Calculations on TaNbCo (Fmmm) with r2SCAN yield a cell volume per atom of 15.3 Å³ per atom. With r2SCAN+U, we obtain for Co₂Nb₂O₇ (C2/m) a cell volume per atom of 13.4 Å³ per atom. Calculations on Sc₂MnFeGe₂ (Ibam) with r2SCAN yield a cell volume per atom of 17.0 Å³ per atom. With r2SCAN, we obtain for ZrVCo₄ (F4̄3m) a cell volume per atom of 13.0 Å³ per atom. With r2SCAN+rVV10, we obtain for CsTl₃Po₂ (Immm) a cell volume per atom of 40.9 Å³ per atom. Calculations on NbW2MoS8 (Pmm2) with r2SCAN+rVV10 yield a cell volume per atom of 18.4 Å³ per atom. With r2SCAN, we obtain for Hf₂Co₂Ni₅ (C2/m) a cell volume per atom of 12.6 Å³ per atom. Calculations on CdS (R3m) with r2SCAN+rVV10 yield a cell volume per atom of 25.0 Å³ per atom. Experimentally, CdS (F-43m) has a volume of 24.81 Å³/atom (diffraction). With r2SCAN, we obtain for Sr2Ag3In4Al (P-4m2) a cell volume per atom of 25.2 Å³ per atom. With r2SCAN+rVV10, we obtain for C₁₆H₁₄O₇ (P1̄) a cell volume per atom of 9.6 Å³ per atom. With r2SCAN, we obtain for MoPt₁₂Ga₃ (P4/mmm) a cell volume per atom of 15.1 Å³ per atom. With r2SCAN+rVV10, we obtain for C₃₀H₂₈Cu₂N₆O₁₂ (P1̄) a cell volume per atom of 8.9 Å³ per atom. With r2SCAN, we obtain for HfCrGa₅ (P4/mmm) a cell volume per atom of 16.7 Å³ per atom. Calculations on KFeUS3 (Cmcm) with r2SCAN yield a cell volume per atom of 24.1 Å³ per atom. With r2SCAN, we obtain for TiMnGe (Pnma) a cell volume per atom of 15.1 Å³ per atom. With r2SCAN+rVV10, we obtain for Cs₂MgHg₂Te₄ (C2/m) a cell volume per atom of 35.9 Å³ per atom.